First-principles data

## Na₂GeSe₃ (P2₁/c)
hybrid DFT (HSE06) results
calculated band gap: 2.66 eV
measured: band gap = 2.6 eV (absorption edge in optical transmission)

## TiMoN2 (Pmmn)
r2SCANh results
calculated band gap: 0.00 eV